Compound	Space group	System	Method	Remark	Mean atomic volume [Å3/atom]	measured
HfZrO₄	No. 115	-	rev-vdW-DF2	-	11.2	-
La2Fe4AsPN2	Amm2	no spin	vdW-DF2	-	15.2	-
WTi2Mo2C5	R3m	-2.4% biaxial strain in the (0001) plane	r2SCAN meta-GGA	-	10.0	-
TiRhCoGe	No. 160	under biaxial strain of -0.8% in the (0001) plane	SevenNet-l3i5 (machine-learned potential)	-	13.5	-
BeCu₃S₄	No. 215	-	SevenNet-0 (machine-learned potential)	-	17.0	-
Mg₃Cd₂HgSe₆	No. 156	under an applied pressure of 8 GPa	r2SCAN meta-GGA	-	24.5	-
Ga₃TeSe₂	No. 12	-	rev-vdW-DF2	-	26.9	-
CrTiNbN₃	No. 156	under biaxial strain of +2.25% in the (101̄0) plane	GGA-PBEsol	-	9.7	-
Sc₆Sn₂N	No. 164	-	GGA-PBEsol	-	19.5	-
Ba₃SrFe₂Se₉	No. 156	-	HSE06 hybrid DFT	not the ground state	29.6	-
stannite Ag₂ZnSiSe₄	No. 121	under biaxial strain of -0.5% in the (001) plane	r2SCAN meta-GGA	-	24.0	-
C26H10F4S4	P21/c	at 0.5 GPa	PET-MAD-S 1.6+D3(BJ) (machine-learned potential)	-	10.9	C26H10F4S4 (P21/c) at ambient pressure: volume 11.46 Å³/atom (113 K, diffraction)
orthorhombic KNbO₃	-	under an applied pressure of 7.5 GPa	HSE06 hybrid DFT	-	12.3	KNbO3 (Amm2) at ambient pressure: volume 12.94 Å³/atom (diffraction)
Zr₂RuGe₂	No. 127	-	PET-OMat-S (machine-learned potential)	-	17.7	-
CoNi₂Ga	No. 123	under biaxial strain of -1% in the (001) plane	HSE06 hybrid DFT	-	11.6	-
CsK₂InBr₄	No. 139	under an applied pressure of 1 GPa	GGA-PBEsol	-	36.2	-